AmLaI$_4$ (space group C2/c)
functional: r²SCAN+rVV10 shifted to the HSE06 gap
long-wavelength refractive index: 3.23
optical permittivity ε$_{opt}$: 10.4
optical constant n at 589 nm: 2.24
optical anisotropy Δn in the long-wavelength limit: 1.844
birefringence (λ = 589 nm): 0.730
optical absorption edge at 1 μm⁻¹ (direct transitions only): 0.58 eV

V$_3$GaO$_9$ (space group C2/c)
functional: r²SCAN shifted to the HSE06 gap
long-wavelength refractive index: 2.01
optical permittivity ε$_{opt}$: 4.04
optical constant n at 589 nm: 2.09
optical anisotropy Δn in the long-wavelength limit: 0.036
birefringence (λ = 589 nm): 0.033
Abbe number: 18

PuTaN3 (space group Pnma)
functional: r²SCAN shifted to the HSE06 gap
long-wavelength refractive index: 3.54
optical permittivity ε$_{opt}$: 12.5
optical constant n at 589 nm: 4.20
optical anisotropy Δn in the long-wavelength limit: 0.185
birefringence (λ = 589 nm): 0.322
optical absorption edge at 1 μm⁻¹ (direct transitions only): 1.54 eV

Cs$_2$AsOF$_5$ (space group I4mm)
functional: r²SCAN shifted to the HSE06 gap
long-wavelength refractive index: 1.48
optical permittivity ε$_{opt}$: 2.20
optical constant n at 589 nm: 1.49
optical anisotropy Δn in the long-wavelength limit: 0.019
birefringence (λ = 589 nm): 0.020
Abbe number: 75

NbO(PO4) (space group Cc)
functional: r²SCAN shifted to the HSE06 gap
long-wavelength refractive index: 1.90
optical permittivity ε$_{opt}$: 3.60
optical constant n at 589 nm: 1.94
optical anisotropy Δn in the long-wavelength limit: 0.159
birefringence (λ = 589 nm): 0.173
Abbe number: 29

C12H12BrPS (space group P-1)
functional: r²SCAN+rVV10 shifted to the HSE06 gap
long-wavelength refractive index: 1.84
optical permittivity ε$_{opt}$: 3.37
optical constant n at 589 nm: 1.89
optical anisotropy Δn in the long-wavelength limit: 0.237
birefringence (λ = 589 nm): 0.266
Abbe number: 19

V$_3$Nb$_2$Ag$_{15}$S$_{20}$ (space group P$\bar{4}$2m)
functional: r²SCAN+rVV10 shifted to the HSE06 gap
long-wavelength refractive index: 2.39
optical permittivity ε$_{opt}$: 5.71
optical constant n at 589 nm: 2.74
optical anisotropy Δn in the long-wavelength limit: 0.003
birefringence (λ = 589 nm): 0.016
optical absorption edge at 1 μm⁻¹ (direct transitions only): 2.16 eV

defect chalcopyrite Ga$_2$MgSe$_4$
functional: r²SCAN+rVV10 shifted to the HSE06 gap
long-wavelength refractive index: 2.45
optical permittivity ε$_{opt}$: 5.99
optical constant n at 589 nm: 2.61
optical anisotropy Δn in the long-wavelength limit: 0.011
birefringence (λ = 589 nm): 0.022
Abbe number: 11
measured: size of the birefringence = 0.048 (at 546 nm, polarizing microscope with Berek compensator)